First-principles data

Formula & Space group & Case & Method & Remark & Calculated VBM–CBM gap [eV] & expt. \\
\hline
CdO & P42/mnm & - & DFT (PBE) & - & 0.00 & CdO (Fm-3m): optical gap 2.5 eV \\
K2NiF4-type Sr$_{2}$ZrO$_{4}$ & - & +1.6% (001) biaxial strain & HSE06@PBE & - & 4.97 & - \\
TaVMoO8 & Cm & at 7.5 GPa & DFT (PBEsol) & - & 1.05 & - \\
CdHgS2 & P3m1 & - & DFT (PBEsol) & doubtful: the gap is so narrow that the bands may be crossed or inverted & 0.11 & - \\
Mg$_{2}$AsCl & P3m1 & - & HSE06@PBE & - & 2.01 & - \\
Ga$_{3}$BAs$_{4}$ & R3m & constrained to the Ga$_{3}$BP$_{4}$ lattice & DFT (PBEsol) & - & 0.25 & - \\
TaNb$_{3}$As$_{2}$Sb$_{2}$ & Pmm2 & - & HSEsol & - & 0.00 & - \\
AgCrO2 & C2/m & - & DFT (PBEsol) & - & 0.79 & AgCrO2 (R-3m): band gap 1.68 eV \\
Ni3Sb & Pmmn & - & DFT (PBEsol) & - & 0.00 & - \\
Ga$_{6}$Al$_{2}$TeSe$_{7}$ & P3m1 & ε$_{biax}$ = +1% in the (10$\bar{1}$0) plane, all other strains zero & HSE06@PBE & - & 1.18 & - \\
GeSiO$_{4}$ & C2 & under 4 GPa & r²SCAN+rVV10 & - & 4.81 & - \\
Ba$_{3}$Sc$_{2}$O$_{6}$ & I4/mmm & - & r2SCAN meta-GGA & - & 2.41 & - \\
PdP2 & C2/c & - & HSE06 hybrid DFT & doubtful & 1.10 & band gap 0.65 eV \\
TaTiCo$_{6}$ & P$\bar{6}$m2 & constrained to the TaVCo$_{6}$ lattice & MS2 & - & 0.00 & - \\
ZnNb$_{2}$Se$_{6}$ & P4$_{2}$/mnm & under 2 GPa & DFT (PBE) & - & 0.00 & - \\
sulvanite-type Cu3TaSe4 & P-43m & +0.8% uniaxial strain along [111] & PBE0 & - & 3.25 & unstrained Cu3TaSe4 (P-43m): band gap 2.36 eV (powder, optical measurement) \\